Computed values

With GGA-PBEsol, we obtain for the (010) surface of MgHg2Te3 in Imm2 (6.9 Å film) a CBM depth below vacuum of 4.13 eV.
Calculations on the (010) surface of avogadrite (KBF4) in Pnma (8.2 Å film) with HSE yield a calculated band gap of 9.28 eV.
With GGA-PBEsol, we obtain for HfZrNi4Cu6 in Immm, orthorhombic a DOS near E_F (about ±0.4 eV) of 0.588 states/eV per atom and an alloy formation enthalpy from the P6/mmm parent compounds ZrNi2Cu3 and HfNi2Cu3 of -0.047 meV/atom.
Calculations on Se_P (site 1 of 3) in W2P3 in C2/m, monoclinic (1 out of 18) with HISS yield a DOS near E_F (about ±0.4 eV) of 0.218 states/eV per atom.
Calculations on Sc3Zr2N4 in R-3m, rhombohedral with vdW-DF3-opt2 yield a calculated band gap of 0.00 eV.
With optPBE-vdW, we obtain for Y2VIr2Rh in C2/m, monoclinic a formation energy per atom of -0.83 eV per atom.
With MACE-MPA-0 (machine-learned potential), we obtain for the (11-20) face of Hf2TaC2N in P3m1, trigonal (film thickness 6.4 Å) an E_surf of 2.77 J/m^2.
With r²SCAN, we obtain for Pb_Al (site 2 of 3) in TiCu6Al6 in C2/m, monoclinic (1 out of 12) a DOS near E_F (about ±0.4 eV) of 0.297 states/eV per atom.
Calculations on Ti2Co in I4/mcm, tetragonal with HSE yield a calculated band gap of 0.00 eV. Experiment gives Ti2Co (Fd-3m) a band gap of 0 eV (a metal, no gap).
Calculations on O_i[0] in Sn3BiTe4 in R-3m, rhombohedral (32-atom supercell, referenced to the pure elements) with r²SCAN yield a formation energy E_f of -1.77 eV.
Calculations on the (11-20) surface of Ca2AgAuAs2 in P-6m2 (6.6 Å film) with HSE12s (remark: doubtful: this k-mesh is coarse for a metal) yield an E_vac − E_VBM of 4.65 eV.
Calculations on NaGaO2 in I-42d with GGA-PBEsol yield a mean atomic volume of 13.0 A^3/atom. In the lab, NaGaO2 (Pna21) shows a volume of 13.12 Å³/atom (diffraction).